Simulation summary

* Co-Fe-Ni compound CoFe2Ni in P4mm, tetragonal: MEAM (force field) elastic constant C44 91.22 GPa, Poisson's ratio (Hill) 0.342, longitudinal wave velocity of the polycrystalline aggregate 5.760 km/s, transverse elastic wave velocity in the polycrystal 2.822 km/s, Debye temperature Θ_D from the average sound velocity 418.7 K
* Os-Rh-Al compound OsRhAl2 in Fm-3m, cubic: GGA-PBE elastic constant C44 134.8 GPa, Poisson's ratio (Hill) 0.256, longitudinal wave velocity of the polycrystalline aggregate 6.100 km/s, transverse elastic wave velocity in the polycrystal 3.492 km/s, Debye temperature Θ_D from the average sound velocity 482.6 K
* ordered Cd0.2Zn0.8S0.8Se0.2 in R3m, rhombohedral: Stillinger-Weber (force field) elastic constant C44 30.47 GPa
* Ga3As2Sb in I-4m2, tetragonal: PET-OMAD-S+D3(BJ) (machine-learned potential) elastic constant C44 46.60 GPa, Poisson's ratio (Hill) 0.271, Vickers hardness H_V from an empirical formula 5.205 GPa, longitudinal wave velocity of the polycrystalline aggregate 4.428 km/s, transverse elastic wave velocity in the polycrystal 2.480 km/s, Debye temperature Θ_D from the average sound velocity 285.9 K
* AlGaN2 in P4/mmm, on the lattice of ScGaN2: GGA-PBEsol elastic constant C44 199.6 GPa
* ordered Mg0.5Zn0.5Te in P-4m2, tetragonal: PET-OMat-S (machine-learned potential) elastic constant C44 21.43 GPa, Poisson's ratio (Hill) 0.314, longitudinal wave velocity of the polycrystalline aggregate 3.664 km/s, transverse elastic wave velocity in the polycrystal 1.907 km/s, Debye temperature Θ_D from the average sound velocity 200.0 K
* Sb2AlNP2 in P3m1, trigonal: MACE-MPA-0 (machine-learned potential) (remark: doubtful: it relaxed to a cell whose proportions differ from the given one's by over 8%) elastic constant C44 9.78 GPa
* Cd3Zn3S5Te in P3m1, trigonal: PET-OMat-S (machine-learned potential) elastic constant C44 14.67 GPa, Poisson's ratio (Hill) 0.345, longitudinal wave velocity of the polycrystalline aggregate 4.105 km/s, transverse elastic wave velocity in the polycrystal 1.998 km/s, Debye temperature Θ_D from the average sound velocity 230.1 K
* ordered Mg0.5Cd0.5Ga0.5Al1.5O4 in R3m, rhombohedral: MACE-MPA-0 (machine-learned potential) elastic constant C44 59.53 GPa
* Pb4SnSe5 (lead tin selenide) in I4/mmm, tetragonal: GFN1-xTB (tight binding) elastic constant C44 16.35 GPa
* Mg2GeO4 in P-3m1, trigonal: rigid-ion Morse (force field) elastic constant C44 53.79 GPa, Poisson's ratio (Hill) 0.307, longitudinal wave velocity of the polycrystalline aggregate 6.684 km/s, transverse elastic wave velocity in the polycrystal 3.529 km/s, Debye temperature Θ_D from the average sound velocity 521.8 K; vs experimental value: Mg2GeO4 (Pnma): longitudinal speed of sound = 7.4 km/s (polycrystal, 98.3% dense, 293 K, ultrasonic); Mg2GeO4 (olivine structure, Pnma): transverse speed of sound = 4.16 km/s (polycrystal, bulk density 4.038 g/cm3)
* WZ GaAs: GFN1-xTB (tight binding) elastic constant C44 20.31 GPa
* ordered Ga0.8Al0.2N in R3m, rhombohedral: GFN1-xTB (tight binding) elastic constant C44 47.88 GPa, Poisson's ratio (Hill) 0.267, Vickers hardness H_V from an empirical formula 8.125 GPa, longitudinal wave velocity of the polycrystalline aggregate 5.894 km/s, transverse elastic wave velocity in the polycrystal 3.322 km/s, Debye temperature Θ_D from the average sound velocity 470.3 K
* ordered MoAs0.5P0.5 in P-6m2, hexagonal: MACE-MPA-0 (machine-learned potential) elastic constant C44 142.3 GPa, Poisson's ratio (Hill) 0.253, longitudinal wave velocity of the polycrystalline aggregate 6.828 km/s, transverse elastic wave velocity in the polycrystal 3.929 km/s, Debye temperature Θ_D from the average sound velocity 527.6 K
* L12 YAl3: r²SCAN elastic constant C44 69.82 GPa, Poisson's ratio (Hill) 0.171, longitudinal wave velocity of the polycrystalline aggregate 6.849 km/s, transverse elastic wave velocity in the polycrystal 4.316 km/s, Debye temperature Θ_D from the average sound velocity 529.0 K
* Fe2Pd3Ag3 in P4mm: EAM (force field) elastic constant C44 69.18 GPa
* Li2CrCoP2 (lithium chromium cobalt phosphide) in P-4m2, tetragonal: PET-OMat-S (machine-learned potential) elastic constant C44 32.83 GPa
* In2GaN3 in I-4m2: GGA-PBEsol elastic constant C44 93.24 GPa, Poisson's ratio (Hill) 0.310, Vickers hardness H_V from an empirical formula 9.808 GPa, longitudinal wave velocity of the polycrystalline aggregate 5.915 km/s, transverse elastic wave velocity in the polycrystal 3.105 km/s, Debye temperature Θ_D from the average sound velocity 428.7 K
* AgNO3 in R-3c, rhombohedral: MACE-MPA-0 (machine-learned potential) (remark: doubtful: it relaxed to a cell whose proportions differ from the given one's by over 8%) elastic constant C44 4.98 GPa
* InGaAl4As6 (indium gallium aluminum arsenide) in P3m1, trigonal: PET-OMat-S (machine-learned potential) elastic constant C44 31.94 GPa
* TiMoN2 (titanium molybdenum nitride) in P-3m1, trigonal: SevenNet-l3i5 (machine-learned potential) elastic constant C44 59.19 GPa, Poisson's ratio (Hill) 0.358, longitudinal wave velocity of the polycrystalline aggregate 7.351 km/s, transverse elastic wave velocity in the polycrystal 3.460 km/s, Debye temperature Θ_D from the average sound velocity 535.8 K
* ordered MgS0.8Se0.2 in R3m, rhombohedral: MACE-MPA-0 (machine-learned potential) elastic constant C44 15.70 GPa, Poisson's ratio (Hill) 0.347, longitudinal wave velocity of the polycrystalline aggregate 5.903 km/s, transverse elastic wave velocity in the polycrystal 2.857 km/s, Debye temperature Θ_D from the average sound velocity 331.2 K
* rock-salt HfN in Fm-3m, cubic, at the lattice parameters of ScN: LDA elastic constant C44 131.1 GPa, Poisson's ratio (Hill) 0.266, longitudinal wave velocity of the polycrystalline aggregate 6.330 km/s, transverse elastic wave velocity in the polycrystal 3.577 km/s, Debye temperature Θ_D from the average sound velocity 534.2 K; vs experimental value: unstrained HfN (Fm-3m): C44 = 150 GPa (295 K, neutron scattering), Debye temperature = 421 K (calorimetric); unstrained HfN (cubic, Fm-3m): Poisson's ratio = 0.25
* Au-In compound AuIn2 in Fm-3m, cubic: GGA-PBEsol elastic constant C44 25.75 GPa, direction-averaged ω_p 7.456 eV, ρ × λ (directional average) 11.04 10⁻¹⁶ Ω m², Poisson's ratio (Hill) 0.360, longitudinal wave velocity of the polycrystalline aggregate 3.172 km/s, transverse elastic wave velocity in the polycrystal 1.484 km/s
* Au in Fm-3m, cubic: PBE+D3 elastic constant C44 30.92 GPa, Poisson's ratio (Hill) 0.445, longitudinal wave velocity of the polycrystalline aggregate 3.048 km/s, transverse elastic wave velocity in the polycrystal 0.960 km/s, Debye temperature Θ_D from the average sound velocity 126.1 K; vs experimental value: C44 = 42 GPa (cubic, single crystal, 296.5 K), Poisson's ratio = 0.44 (293 K), longitudinal speed of sound = 3.24 km/s (polycrystal, 295 K), transverse speed of sound = 1200 m/s, or 1.2 km/s (293 K, hard-drawn), Debye temperature = 162 K (calorimetric, limit T to 0 K)
* InB5N6 in P3m1: MACE-MPA-0 (machine-learned potential) elastic constant C44 97.08 GPa
* CaZnO2 (calcium zinc oxide) in P-6m2, hexagonal: MACE-MPA-0 (machine-learned potential) elastic constant C44 55.35 GPa
* Li18Pb5Si3 in P3m1: PET-OMat-S (machine-learned potential) elastic constant C44 13.85 GPa, Poisson's ratio (Hill) 0.269, longitudinal wave velocity of the polycrystalline aggregate 3.497 km/s, transverse elastic wave velocity in the polycrystal 1.966 km/s, Debye temperature Θ_D from the average sound velocity 247.8 K
* Sn2CdSeTe2 in P3m1, trigonal: SevenNet-0 (machine-learned potential) elastic constant C44 20.44 GPa, Poisson's ratio (Hill) 0.351, longitudinal wave velocity of the polycrystalline aggregate 3.113 km/s, transverse elastic wave velocity in the polycrystal 1.493 km/s, Debye temperature Θ_D from the average sound velocity 161.8 K
* Pt4Pd in R-3m: EAM (force field) elastic constant C44 56.51 GPa
* BP in P63/mmc, hexagonal: rev-vdW-DF2 (remark: doubtful) elastic constant C44 7.79 GPa, Poisson's ratio (Hill) 0.227; vs experimental value: BP (F-43m): Poisson's ratio = 0.15 (polycrystal, derived from nanoindentation modulus and X-ray bulk modulus)
* Na2HCl in P4/mbm, tetragonal: GGA-PBE elastic constant C44 -3.17 GPa